| Compound | Symmetry | Case | Method | Remark | Calculated band gap [eV] | measured |
|---|---|---|---|---|---|---|
| rubidium chromium bromide (Rb2CrBr4) | I4/mmm | - | vdW-DF-cx | - | 0.00 | - |
| SSnTe | I2_12_12_1 | ε_[100] = -3%, uniaxial | DFT (LDA) | doubtful: it relaxed to a cell whose proportions differ from the given one's by over 8% | 0.00 | - |
| ordered Cs0.25Rb0.75HPo | Imm2 | - | DFT-HSE06 | doubtful | 0.49 | - |
| beta-cristobalite SiO2 | I-42d | - | DFT-HSE06 | - | 7.71 | SiO2 (amorphous, fused silica): band gap = 9.0 eV (298 K) |
| bromellite (beryllium monoxide) | - | - | DFT-HSE06 | - | 9.53 | band gap = 10.6 eV |
| bismuth selenide bromide | R3m | - | DD-r2SCANH | - | 2.03 | BiSeBr (Pnma): optical gap = 1.54 eV (light polarised E perpendicular to c) |
| AgAl2CuSe2Te2 | P1 | - | DFT-HSE06 | - | 2.07 | - |
| ordered MgSe0.5S0.5 | P-4m2 | superlattice, 3/3 stacking | B1WC | - | 3.76 | - |
| intermetallic La3NiAg2 | P4/mmm | - | DFT-HSE06 | - | 0.00 | - |
| ordered In0.25Al0.25Ga0.5P | Amm2 | - | DD-r2SCANH | - | 2.07 | - |
| MgCdSSe | P3m1 | +3% biaxial strain in the (0001) plane, other dimensions held | M05-2X | - | 4.39 | - |
| intermetallic TaPd2 | Immm | (001)-plane biaxial strain: +3.6% | DFT-HSE06 | - | 0.00 | - |
| barium magnesium tetrafluoride | Cmc2_1 | - | DD-PBE0+SOC | - | 12.35 | optical gap = 9.5 eV (absorption onset from transmission and excitation spectra) |
| Al2Cs2P2S | C2/m | - | SCAN | - | 2.20 | - |
| intermetallic TiRhIrIn | F-43m | - | DFT-r2SCAN | - | 0.00 | - |
| TeS | P63mc | - | SCAN+rVV10 | - | 0.00 | - |
| intermetallic Zr8CuAgGa2 | P422 | - | SG4 | - | 0.00 | - |
| intermetallic LaYPd2 | Amm2 | - | HISS | - | 0.00 | - |
| magnesium aluminum selenide (MgAl2Se4) | R-3m | - | HSE06+D3(BJ) | - | 2.15 | - |
| intermetallic Fe2Co | I4/mmm | at 4 gigapascals | DFT-HSE06 | - | 0.00 | - |
| intermetallic MoIr | Cmmm | - | TASK | - | 0.00 | MoIr (Pmma): band gap = 0 eV (a metal, no gap) |
| STaTe | F-43m | - | DFT-HSE06 | - | 0.00 | - |
| lithium tin arsenide (LiSnAs) | P3m1 | lattice parameters set to LiSnP values | DFT (LDA) | - | 0.00 | - |
| Ba2AgCu | R3m | -1% biaxial strain in the (11-20) plane | BEEF-vdW | - | 0.00 | - |